Simulation summary

Calculations on TaHfTe4 [P2/m] with SCAN (remark: doubtful: it includes the strain energy of another functional's geometry) yield an energy of formation of -0.53 eV per atom.
Calculations on CuGe2SnO5 [P3m1] with SevenNet-0 (machine-learned potential) (remark: doubtful: it includes the strain energy of another functional's geometry) yield an energy of formation of -0.99 eV per atom.
Calculations on chromium nickel boride (CrNi2B3) [Amm2, No. 38] with MACE-MPA-0 (machine-learned potential) yield an energy of formation of -0.26 eV per atom.
With DFT-PBE, we obtain for Be4TeO7 [F-43m, No. 216] an energy of formation of -2.18 eV per atom.
Calculations on ReTaS2Te2 [P-6m2, No. 187] with rev-vdW-DF2 (remark: doubtful: it includes the strain energy of another functional's geometry) yield an energy of formation of -0.46 eV per atom.
Calculations on ordered Sn0.5Ge0.5Se [Cm, No. 8] with rSCAN yield an energy of formation of -0.29 eV per atom.
Calculations on ZnNTe3 [C2/m] with DFT (LDA) yield an energy of formation of 0.33 eV per atom.
With optB86b-vdW, we obtain for Ba3BPO3 [P63/mmc, No. 194] (remark: doubtful: it includes the strain energy of another functional's geometry) an energy of formation of -2.45 eV per atom.
With DFT-PBE, we obtain for La2Fe2AlB2 [C2/c] an energy of formation of -0.22 eV per atom.
With PET-OMat-S+D3(BJ) (machine-learned potential), we obtain for In3P2As [Cm] an energy of formation of -0.17 eV per atom.
Calculations on Ca2K2Cl5Br [Cmmm, No. 65] with RPBE (remark: doubtful: it includes the strain energy of another functional's geometry) yield an energy of formation of -2.13 eV per atom.
With DFT (LDA), we obtain for titanium tungsten oxide (TiWO5) [Pmn21, No. 31] an energy of formation of -2.80 eV per atom.
Experimentally, WS2 (P63/mmc) has a formation enthalpy of -62 kcal/mol (298 K). Calculations on WS2 (tungsten disulfide) [Pnma, No. 62] with DFT-r2SCAN (remark: doubtful: it includes the strain energy of another functional's geometry) yield an energy of formation of -0.32 eV per atom.
With PBE+D3(BJ), we obtain for CuSn2ZnO4 [P4/nmm] an energy of formation of -1.01 eV per atom.
Calculations on indium gallium aluminum nitride (In3GaAl2N6) [P3m1, No. 156] with DFT (LDA) (remark: doubtful: it includes the strain energy of another functional's geometry) yield an energy of formation of -0.67 eV per atom.
As measured, Re2N (phase not stated) has a formation enthalpy of 4.1 kJ/mol (298 K). Calculations on rhenium nitride (Re2N) [P63/mmc, No. 194] with DFT-PBE yield an energy of formation of 0.02 eV per atom.
In the lab, K2PtF6 (P-3m1) shows a formation enthalpy of -2055 kJ/mol (at 298 K, by solution calorimetry). Calculations on K2PtF6 (potassium hexafluoroplatinate(IV)) [P-3m1, No. 164] with RPBE (remark: doubtful: it includes the strain energy of another functional's geometry) yield an energy of formation of -2.13 eV per atom.
Calculations on ZrSiC2 [P3m1] with DFT-PBE yield an energy of formation of -0.07 eV per atom.
With DFT (LDA), we obtain for SnSiS2Te2 [Pm, No. 6] an energy of formation of -0.21 eV per atom.
Calculations on cubic BiRb3 with PET-OMat-S (machine-learned potential) yield an energy of formation of -0.29 eV per atom.
Measurements on ZrN (Fm-3m) find a formation enthalpy of -372 kJ/mol (298 K). With DFT-PBEsol, we obtain for rock-salt ZrN [Fm-3m] an energy of formation of -1.97 eV per atom.
Calculations on hafnium vanadium nitride (Hf2VN3) [P21/m, No. 11] (ferromagnetically ordered) with DFT-PBEsol yield an energy of formation of -1.68 eV per atom.
Experiment gives GaP (F-43m) a formation enthalpy of -102 kJ/mol (cubic). With DFT-r2SCAN, we obtain for zinc-blende GaP [F-43m] (remark: doubtful: it includes the strain energy of another functional's geometry) an energy of formation of -0.52 eV per atom.
With WC, we obtain for manganese iron gallium germanide (Mn3Fe3GaGe) [P4mm, No. 99] (remark: doubtful: it includes the strain energy of another functional's geometry) an energy of formation of -0.08 eV per atom.